compound  space group  method  calculated band gap [eV]  measured
orthorhombic MgZn4O5  Immm, #71  HSE  3.08  Mg0.2Zn0.8O (wurtzite, P63mc): band gap 3.58 eV (film, 300 K, UV-Vis transmittance and reflectance)
cubic LiNbIrAl  F-43m, #216  HSE  0.65  -